DFT results

Calculations on rocksalt SrO with PBEsol yield an incompressibility of 94 GPa. As measured, SrO (Fm-3m) has a bulk modulus of 88 GPa (ultrasonic pulse-echo).
Calculations on PdRu6 (space group R-3m) with PBEsol yield an average volume per atom of 14 Å3/atom.
With r2SCAN+rVV10, we obtain for InBNP (space group C2/m) a crystallographic density Dx of 4.604 g/cc, a ⟨dNN⟩ of 1.721 Å, a lattice parameter a of 13.45 Å, a length of lattice vector b of 3.371 Å, a cell length c of 5.986 Å and an interaxial angle β in the conventional cell of 114.9 degrees.
With PET-OMAD-S (machine-learned potential), we obtain for SrAgAs (space group P-6m2) a formation enthalpy of -0.7 eV/atom.